Simulation summary

## Sc4SbBi3 in P2/c
PET-OMAD-S (machine-learned potential) results
bulk modulus: 63 GPa

## Cd6Zn3HgSe2Te8 in Pm
Stillinger-Weber (force field) results
bulk modulus: 48 GPa

## Hf3Cu2Al7 in R-3m
MACE-MPA-0 (machine-learned potential) results
bulk modulus: 139 GPa

## Sn2TiPtS4Te4 in Cm
PET-MAD-S 1.6 (machine-learned potential) results
bulk modulus: 35 GPa

## Ti3Co2Au3 in P-62m
DFT-PBEsol results
bulk modulus: 181 GPa

## Y4GaAu3 in Cm
PET-OMAD-S (machine-learned potential) results
bulk modulus: 78 GPa

## Hf4Ag3PdCu4 in I4mm
DFT-r2SCAN results
bulk modulus: 145 GPa

## Fe2CoNi5 in Cmmm
PET-OMat-S (machine-learned potential) results
bulk modulus: 174 GPa

## Ti5In in Amm2
MACE-MPA-0 (machine-learned potential) results
bulk modulus: 107 GPa

## ZnGeSbP in I2_12_12_1
optB88-vdW results
bulk modulus: 54 GPa

## Ti4Fe5Al in P4/mmm
EAM (force field) results
bulk modulus: 120 GPa

## PdAuIn4 in P4/mmm
PET-OMat-S (machine-learned potential) results
bulk modulus: 56 GPa

## ordered InAs0.2Sb0.8 in I-4
DFT-PBEsol results
bulk modulus: 45 GPa

## TaS2H in R3m
MACE-MPA-0+D3(BJ) (machine-learned potential) results
bulk modulus: 53 GPa

## NbCoPtAl in F222
DFT-r2SCAN results
bulk modulus: 193 GPa

## ordered HfTe0.75Se0.25 in C2
PET-OMat-S (machine-learned potential) results
bulk modulus: 114 GPa

## MnRh6Cd4In in Amm2
PET-OMat-S (machine-learned potential) results
bulk modulus: 137 GPa

## Ba2PbBr3I3 in P-62m
DFT-r2SCAN results
bulk modulus: 30 GPa

## Ba2SrB2O6 in C2/m
DFT-PBEsol results
bulk modulus: 82 GPa

## Ba6MoWO12 in R-3
PET-MAD-S 1.6+D3(BJ) (machine-learned potential) results
bulk modulus: 93 GPa

## BeHg3Te4 in I-42m
DFT-r2SCAN results
bulk modulus: 44 GPa

## Mn2ZrWO8 in Cmmm
DFT-PBEsol results
remark: not the ground state
bulk modulus: 148 GPa

## InAl3As2Sb2 in Cm
DFT-PBEsol results
bulk modulus: 58 GPa

## nickel monosilicide (NiSi) in Pmmn
DFT-r2SCAN results
bulk modulus: 185 GPa
expt.: bulk modulus = 162 GPa (powder, 300 K, diamond anvil cell XRD to 44 GPa)